DFT results

Formula & Symmetry & Case & Method & Remark & Result & expt. \\
\hline
hexagonal neodymium palladium phosphide NdPdP & P6$_{3}$/mmc & O$_{i}$ & r2SCAN & 4f moments left out & binding energy of a single interstitial O atom 3.04 eV; volume change on inserting one O atom 7.5 Å³; change in total magnetic moment of the cell on adding one O atom 0.00 μ_B & - \\
As4S5 & P21/m & interstitial Ca & the study of a defect (r²SCAN+rVV10, against HSE06's band edges) & - & formation energy of the defect with the Fermi level at mid-gap, under growth conditions that favour it 1.59 eV; midgap interstitial formation energy E$_{form}$ relative to the elemental phase -3.17 eV & - \\
akimotoite (MgSiO3) & R-3 & (0001) surface & r2SCAN & - & surface energy 1.22 J m⁻² & - \\
rhombohedral Ti2MnZnO6 & R3 & - & r²SCAN+U & - & total magnetic moment per atom 0.00 μB per atom & - \\
Mn2FeCo & F-43m & (110) surface & r2SCAN & - & work function Φ 4.59 eV & - \\
orthorhombic MgNi$_{6}$Ga$_{6}$ intermetallic & Immm & - & r2SCAN & - & shear modulus 67 GPa; Young's modulus E 174 GPa & - \\
orthorhombic yttrium tungstate & - & - & r²SCAN+U & - & atomic volume 21.1 Å³ per atom & - \\
orthorhombic sodium barium silicide Na$_{2}$BaSi$_{4}$ & Ima2 & - & r2SCAN & - & shear modulus 16 GPa; Young's modulus E 41 GPa & - \\
zircon-type ZrSiO$_{4}$ & - & - & r²SCAN's harmonic phonons, and in part a learned potential's expansion of a structure that it relaxed and DFT didn't & - & zero-point correction to E$_{g}$ calculated with r2SCAN phonons -665 meV; vibrational correction to the static bandgap at 300 K from r2SCAN lattice dynamics -746 meV; dE_g/dT near 300 K (r2SCAN phonons) -0.595 meV/K & - \\
Ga2Si2O7 & P21/c & - & r2SCAN & - & atomic volume 11.0 Å³ per atom & - \\
cubic Fe$_{2}$IrGa intermetallic & F$\bar{4}$3m & - & r²SCAN+rVV10 & - & largest local moment 2.97 μ_B; spontaneous magnetization 1.30 T; magnitude of the spin polarisation of the Fermi-level density of states 45 %; energy of the lowest non-ferromagnetic order relative to the ferromagnetic state 128 meV per magnetic atom & - \\
triclinic manganese molybdenum sulfide Mn$_{3}$MoS$_{6}$ & P$\bar{1}$ & - & r2SCAN & - & shear modulus 35 GPa; Young's modulus E 89 GPa & - \\
Rh2SnAs & Pmn21 & (120) surface & r2SCAN & - & work function Φ 4.84 eV & - \\
triclinic V$_{2}$SiO$_{5}$ & P$\bar{1}$ & - & HSE06 & the magnetic order is undecided & largest local moment 1.54 μ_B; spontaneous magnetization 0.00 T; energy of the lowest non-ferromagnetic order relative to the ferromagnetic state -41 meV per magnetic atom & - \\
Gd3CoAl3Si2 & P-62m & - & r2SCAN & - & computed band gap 0.00 eV & - \\
Ca3MoO6 & R3 & - & HSE06 & - & computed lowest direct bandgap 4.17 eV; computed electronic band gap E$_{g}$ with SOC included 4.11 eV & - \\
alpha-neodymium(III) sulfide & - & - & the free ion's multiplets & - & effective magnetic moment of the free f ion at 300 K 3.7 μ_B & - \\
Ca2TmGaSe5 & Cmc21 & - & r²SCAN+rVV10 & 4f moments left out & total magnetic moment per atom 0.00 μB per atom & - \\
Li4C3 & C2/m & (110) surface & r2SCAN & - & surface energy 0.61 J m⁻² & - \\
Na2AuSb & Cmcm & - & r²SCAN+rVV10 & - & atomic volume 25.1 Å³ per atom & volume 25.62 Å³/atom (diffraction) \\
monoclinic Cu$_{2}$Ga$_{2}$Se$_{3}$S & C2 & (20$\bar{1}$) facet & r2SCAN & - & surface energy 0.49 J m⁻² & - \\
orthorhombic Sr$_{2}$Ag$_{3}$ intermetallic & Cmcm & - & r2SCAN & - & atomic volume 28.9 Å³ per atom & - \\
orthorhombic palladium sulfide Pd$_{2}$S & Cmcm & - & r2SCAN & - & atomic volume 18.1 Å³ per atom & - \\
trigonal titanium manganese arsenide TiMnAs$_{2}$ & P$\bar{3}$m1 & - & r2SCAN & - & formation enthalpy -0.78 eV atom⁻¹ & - \\